First-principles data

Crystal; Symmetry; System; Functional; Remark; Result; observed
ZrSe3; P21/m; on the r2SCAN+rVV10 structure; G0W0@r2SCAN, plus r2SCAN's shift by spin-orbit coupling; -; calculated E_g^dir 1.47 eV; -
AlB2-type ZrB2; P6/mmm; -; vdW-DF-cx; -; "C33 440 GPa; C44 260 GPa; C66 256 GPa"; C33 436.1 GPa (single crystal, 300 K), C44 247.5 GPa (single crystal, 300 K), C66 255.4 GPa (single crystal, 300 K, rectangular parallelepiped resonance)
perovskite RbMnF3; Pm-3m; on the r2SCAN+U structure; r2SCAN+U with independent particles and r2SCAN+U's gap; -; electronic part of the relative permittivity (ε_el) 2.36; electronic permittivity 2.09 (single crystal, infrared reflectivity at room temperature)
Ba3Ta2Se9; P21/c, No. 14; lattice parameters and atomic positions from r2SCAN+rVV10; B3LYP; it relaxed far from the starting structure; calculated E_gap 2.35 eV; band gap 1.6 eV (monoclinic Ba3TM2Se9 type, powder, 298 K, UV-vis diffuse reflectance)
Na2In2GeS6; Cc, No. 9; -; HSE06+D3; -; "cell length a 12.124 Å; b 7.581 Å; cell length c 12.157 Å; beta 109.47 °"; a = 12.165, b = 7.821, c = 12.236 Å (single crystal, 293 K, single-crystal X-ray diffraction, on the paper's own axes)
face-centered cubic Pd; -; -; AM05; -; bulk elastic modulus 203 GPa; bulk modulus 180.8 GPa (fcc)
NaCl-type KI; -; -; revPBE+D3; -; "top Γ-point phonon frequency ν_max with the long-range dipole-dipole (LO-TO) correction 140 cm^-1; longitudinal optical phonon frequency at the Γ point 140 cm^-1"; zone-centre LO phonon 139 cm⁻¹ (rock-salt, single crystal, from assignment of second-order Raman spectra)
Ba2YCu4O8; Cmmm; -; vdW-DF3-opt2; -; "cell length a 3.884 Å; b 27.000 Å; cell length c 3.836 Å"; a = 3.869, b = 27.201, c = 3.839 Å (diffraction, on the paper's own axes)
RbBiGeS4; P21/c; -; optB88-vdW; -; V/N 27.4 Å^3/atom; volume 27.41 Å³/atom (153 K, diffraction)
KV4O10; Cmcm, No. 63; -; PBEsol; the same as without the splitting, since it is a metal in PBEsol; top Γ-point phonon frequency ν_max with the long-range dipole-dipole (LO-TO) correction 1058 cm^-1; -
omeiite (OsAs2); Pnnm, No. 58; -; r2SCAN+rVV10, corrected for spin-orbit coupling; -; E_form -0.28 eV/atom; -
YGa; Cmcm, No. 63; based on the r2SCAN crystal structure; RPA; -; E_form -0.75 eV/atom; formation enthalpy -140 kJ/mol (powder, high-temperature direct synthesis calorimetry)
rock-salt InTe; -; -; PBEsol; -; TO phonon wavenumber at the Brillouin zone centre 89.7 cm^-1; -
InBr; Cmcm, No. 63; -; HSE06; -; E_form -0.73 eV/atom; formation enthalpy -175 kJ/mol (298 K)
monoclinic Li2ZrO3; C2/c, No. 15; -; vdW-DF2; -; E_form -3.07 eV/atom; formation enthalpy -1760.2 kJ/mol (298.15 K)
NdTe2; P4/nmm, No. 129; -; rev-vdW-DF2; -; "cell length a 4.477 Å; cell length c 9.127 Å"; a = 4.413, c = 9.026 Å (diffraction)
La2Zr2O7 pyrochlore; -; -; revPBE; -; bulk elastic modulus 149 GPa; bulk modulus 171 GPa (pyrochlore, 298 K, value for fully dense material, ultrasonic pulse-echo)
NaCl-type SmS; -; 4f electrons treated as valence; BLYP; -; E_form -2.24 eV/atom; formation enthalpy -431 kJ/mol (cubic, 298 K)
Pb3O4; P42/mbc, No. 135; -; optB86b-vdW; -; V/N 18.9 Å^3/atom; volume 18.20 Å³/atom (293 K, diffraction)
tiemannite (HgSe); -; -; r2SCAN+D4; -; TO phonon wavenumber at the Brillouin zone centre 119 cm^-1; zone-centre TO phonon 130 cm⁻¹
BiSeI; Pnma; -; HSEsol; -; "cell length a 8.652 Å; b 4.182 Å; cell length c 10.741 Å"; a = 8.697, b = 4.221, c = 10.574 Å (293 K, diffraction, on the paper's own axes)
chalcopyrite ZnGeAs2; -; -; PBEsol; -; E_form -0.13 eV/atom; formation enthalpy -73.2 kJ/mol
AuSe; C2/m, No. 12; -; r2SCAN-L; -; "cell length a 8.926 Å; b 3.717 Å; cell length c 6.384 Å; beta 104.67 °"; a = 8.355, b = 3.663, c = 6.262 Å (X-ray diffraction, on the paper's own axes)
alpha-Ti; P63/mmc; -; revPBE+D3; -; "C33 214 GPa; C44 45.9 GPa; C66 53.0 GPa"; C33 180.7 GPa (hcp, single crystal, 298 K), C44 46.7 GPa (hexagonal, single crystal, 293 K), C66 35 GPa (hcp)